Calculated properties

LDA+SOC run on CoNi₂Sc₃ [P4/mmm, #123] finished: total magnetic moment per atom = 0.02 μ_B/atom
HSE06 run on AlCo₃Mn₂ [Cmmm, #65], +0.75% biaxial strain in the (100) plane finished: total magnetic moment per atom = 2.08 μ_B/atom
vdW-DF-cx run on Hg5MnSe2Te4 [P3m1] (remark: not the ground state) finished: total magnetic moment per atom = 0.41 μ_B/atom
LDA run on MgMnPt₂ [Pmmm, #47] finished: total magnetic moment per atom = 0.00 μ_B/atom
HSE06 run on F₆NaRu [R-3, #148] (remark: doubtful: it relaxed to a cell whose proportions differ from the given one's by over 8%) finished: total magnetic moment per atom = 0.38 μ_B/atom
r²SCAN+rVV10 run on MnPt [P4/mmm, #123], +1.6% uniaxial strain along [001], other dimensions held finished: total magnetic moment per atom = 0.00 μ_B/atom
PBEsol+SOC run on AgMn2InTe4 [I-42m] finished: total magnetic moment per atom = 0.00 μ_B/atom
LDA run on Te₂V [P-6m2, #187], +1% biaxial strain in the (0001) plane finished: total magnetic moment per atom = 0.30 μ_B/atom
r²SCAN+SOC run on AgCo₂Hf [P4/mmm, #123] finished: total magnetic moment per atom = 0.22 μ_B/atom
PBEsol run on Co₃Ni [Pmmm, #47] finished: total magnetic moment per atom = 1.37 μ_B/atom
PBEsol run on NbTi₂ [Fd-3m, #227] (remark: doubtful: two programs disagree under PBEsol) finished: total magnetic moment per atom = 0.37 μ_B/atom
HSE06 run on CoC2N2S2 [C2/m], at 1.5 GPa finished: total magnetic moment per atom = 0.43 μ_B/atom
N12 run on CoFeGaV [F-43m, #216], +1.6% biaxial strain in the (001) plane finished: total magnetic moment per atom = 0.25 μ_B/atom
LDA run on Fe4PtNi [Cmmm] finished: total magnetic moment per atom = 1.73 μ_B/atom
MS-B86bl run on NbFePt2 [P4/mmm] finished: total magnetic moment per atom = 0.29 μ_B/atom
PBEsol run on CoRu₂ [C2/c, #15] finished: total magnetic moment per atom = 0.09 μ_B/atom
HSE06 run on RbIrF6 [R-3m] finished: total magnetic moment per atom = 0.25 μ_B/atom
LDA run on AgCoNi₂ [R-3m, #166] finished: total magnetic moment per atom = 0.69 μ_B/atom
PBEsol run on CeIrSi₃ [I4mm, #107] (remark: doubtful) finished: total magnetic moment per atom = 0.05 μ_B/atom
PBEsol run on Cd₅CoLa [P4/mmm, #123], on the lattice of LaCoIn5 finished: total magnetic moment per atom = 0.18 μ_B/atom
HSE06 run on FeNbW [Imma, #74] finished: total magnetic moment per atom = 0.78 μ_B/atom
TM run on CuFe₃ [I4/mmm, #139] finished: total magnetic moment per atom = 1.98 μ_B/atom
LDA run on Fe₃Ni [P6₃/mmc, #194] (remark: not the ground state) finished: total magnetic moment per atom = 2.16 μ_B/atom
PBEsol+SOC run on As₂CoHfSr [I-4m2, #119] finished: total magnetic moment per atom = 0.20 μ_B/atom
HSE06 run on CoF₆Sr [R-3m, #166], +0.75% uniaxial strain along [1-100] (remark: doubtful: a missing or small moment may come from starting with too little spin, or none) finished: total magnetic moment per atom = 0.12 μ_B/atom
HSE06 run on CoCuZnZr [F-43m, #216] finished: total magnetic moment per atom = 0.46 μ_B/atom
vdW-DF-C09 run on Cu3Co [R-3m] finished: total magnetic moment per atom = 0.33 μ_B/atom
HSE06 run on Ba2V3O9 [P21], +0.5% biaxial strain in the (001) plane finished: total magnetic moment per atom = 0.07 μ_B/atom
HSE06 run on Cu₂TiY [P4/mmm, #123] finished: total magnetic moment per atom = 0.36 μ_B/atom
TASK run on BeMn₃S₄ [Cm, #8] finished: total magnetic moment per atom = 0.00 μ_B/atom
r²SCAN+rVV10 run on L12 FePt3 [Pm-3m], -1.6% biaxial strain in the (001) plane (remark: not the ground state) finished: total magnetic moment per atom = 1.17 μ_B/atom [experimental value: unstrained Fe0.25Pt0.75 (alloy, Fm-3m): saturation moment per atom 0.94 μB (4.2 K, magnetization)]
PBEsol run on CoFe₃Sn₈ [P422, #89] (remark: doubtful) finished: total magnetic moment per atom = 0.08 μ_B/atom